Crystal	Space group	Case	measured	Method	Remark	Result
Cu3In2AlO6	C2/m, no. 12	+2% [100] uniaxial strain, lateral dimensions fixed	-	PBEsol	-	ΔE vs. the undeformed cell 5.461 meV atom⁻¹; uniaxial normal stress (compression negative) 7.311 GPa
NiCu	Cmmm, no. 65	-	-	LDA	-	D(EF) 0.745 states/eV per atom; avg. Fermi velocity vF 3.682 10⁵ m/s; energy relative to the CuPt-type phase 54.09 meV atom⁻¹
A-type Pr2O3	P-3m1	-2% biaxial strain in the (10-10) plane	-	PBE	-	magnetic moment 0.80 Bohr magnetons per atom
Cs4KF5	C2/m, no. 12	-	-	SevenNet-l3i5 (machine-learned potential)	without LO-TO splitting	highest-frequency Γ mode without LO–TO splitting 205 1/cm
RuNi	R-3m, no. 166	-	-	PBEsol	-	mass density 11.03 g/cm³; mean nearest-neighbour (NN) spacing 2.555 angstrom; lattice parameter a 2.589 angstrom; unit-cell parameter c 12.43 angstrom; mean distance d_avg of the 12 nearest atoms from the Ni site 2.572 angstrom
LiNa2CuSe2	P-6m2, no. 187	+1% (0001) biaxial strain	-	PBEsol	-	lattice parameter a 4.197 angstrom; unit-cell parameter c 7.815 angstrom; mass density 3.823 g/cm³; mean nearest-neighbour (NN) spacing 2.649 angstrom; minimum first-shell distance around Na 3.102 angstrom; longest center-to-vertex distance in the Na coordination polyhedron 3.124 angstrom
GeTiO4	Cmmm, no. 65	-	-	PBEsol	without LO-TO splitting	highest-frequency Γ mode without LO–TO splitting 799 1/cm
YScInN3	P3m1	-	-	vdW-DF2	-	bulk modulus 142 GPa
Pb3C2Ge	P3m1, no. 156	-	-	LDA	-	atomic volume 22.3 Å3/atom
Al3GaH12	R-3m, no. 166	-	-	HSE06@PBE	-	calculated band gap Eg 3.14 eV
IrCu	Pm-3m, no. 221	-	-	PW91	doubtful: it includes the strain energy of another functional's geometry	ΔHf 0.33 eV/atom
CaMgHfGe2	Cmmm, no. 65	-	-	PBEsol	-	longest center-to-vertex distance in the Ca coordination polyhedron 3.261 angstrom
Sr2ZrRuO6	C2/m, no. 12	-1.6% [001] uniaxial strain	-	SevenNet-0 (machine-learned potential)	-	ΔE vs. the undeformed cell 1.862 meV atom⁻¹; uniaxial normal stress (compression negative) -2.715 GPa
SnBiSbTe4	-	2D sheet, +2% equibiaxial in-plane strain	-	MACE-MPA-0 (machine-learned potential)	-	ΔE vs. the undeformed cell 4.549 meV atom⁻¹; average in-plane stress σ2D (+ tensile, − compressive) 1.457 N/m
α-MoSi2	-	-	volume 13.42 Å³/atom (diffraction)	PBE	-	atomic volume 13.6 Å3/atom
Cu2WS4	-	2D sheet, in-plane uniaxial ε = +4%, ⊥ shortest lattice translation, other dimensions kept constant	-	HSE06	-	calculated band gap Eg 2.51 eV
AgZn5AlSn	R3m, no. 160	-	-	PET-OMat-S (machine-learned potential)	-	atomic volume 18.2 Å3/atom
Nb2AlC MAX phase	P63/mmc	-	-	PBEsol	-	ΔHf -0.59 eV/atom
Ruddlesden-Popper Sr2TiO4	I4/mmm, no. 139	-	highest zone-centre phonon 578 cm⁻¹ (powder, Raman)	PET-OMAD-S (machine-learned potential)	without LO-TO splitting	highest-frequency Γ mode without LO–TO splitting 544 1/cm
Cs2PbMgBr6	Pmm2, no. 25	-	-	PBE	-	electron effective mass m* 0.27 m0
RuSbAs	Pmn21, no. 31	-	-	PBE	without LO-TO splitting	highest-frequency Γ mode without LO–TO splitting 272 1/cm
Cd3HgSTe3	Pmm2, no. 25	-	-	PBEsol	-	softest optical mode frequency at q = 0 (negative if unstable) 23.12 1/cm
Cu2NiSn	Amm2	-1% biaxial strain in the (001) plane	-	PBEsol	-	lattice parameter a 4.210 angstrom; lattice parameter b 5.376 angstrom; unit-cell parameter c 9.321 angstrom; mass density 9.588 g/cm³; mean nearest-neighbour (NN) spacing 2.561 angstrom; minimum first-shell distance around Sn 2.619 angstrom
B31 NiSi	-	-	volume 12.09 Å³/atom (diffraction)	SevenNet-0 (machine-learned potential)	-	atomic volume 12.2 Å3/atom
Ga2AlPAs2	I-4m2, no. 119	-	-	PBEsol	-	lattice parameter a 3.956 angstrom; unit-cell parameter c 16.77 angstrom; mass density 4.395 g/cm³; mean nearest-neighbour (NN) spacing 2.412 angstrom; minimum first-shell distance around As 2.442 angstrom; longest center-to-vertex distance in the As coordination polyhedron 2.444 angstrom
Zr4Ru2N	Fd-3m, no. 227	P = 16 GPa	Zr4Ru2N (Fd-3m) at ambient pressure: a = 12.3 Å (powder, X-ray diffraction)	PBEsol	-	lattice parameter a 11.97 angstrom; mass density 8.999 g/cm³; mean nearest-neighbour (NN) spacing 2.398 angstrom; minimum first-shell distance around Ru 2.617 angstrom; longest center-to-vertex distance in the Ru coordination polyhedron 3.105 angstrom; (V − V0)/V0 -6.966 %
Ga3YN4	P-43m, no. 215	in the Ga3InN4 lattice	-	PET-MAD-S 1.6 (machine-learned potential)	-	bulk modulus 193 GPa
La5N4Sb	C2/m, no. 12	-1.5% (010) biaxial strain	-	vdW-DF-cx	-	calculated band gap Eg 0.00 eV
SmS	Fm-3m, no. 225	+2% [110] uniaxial strain	-	WC	-	N(E) within ~0.2 eV of EF 3.905 states/eV per atom; avg. Fermi velocity vF 0.526 10⁵ m/s; spin polarisation near the Fermi level 95.64 %; max. atomic spin moment ms 5.635 μ_B
Mg6SSe5	R3	-	-	PBEsol	without LO-TO splitting	highest-frequency Γ mode without LO–TO splitting 317 1/cm
InGaN2	P3m1, no. 156	ε_biax = +2% in the (10-10) plane, all other strains zero	In0.5Ga0.5N (alloy, wurtzite, P63mc): band gap 1.75 eV (film, 295 K, optical absorption)	HSE06@PBE	-	calculated Eg^dir 1.054 eV
colquiriite-type LiSrCrF6	-	-	-	r2SCAN	-	magnetic moment 0.33 Bohr magnetons per atom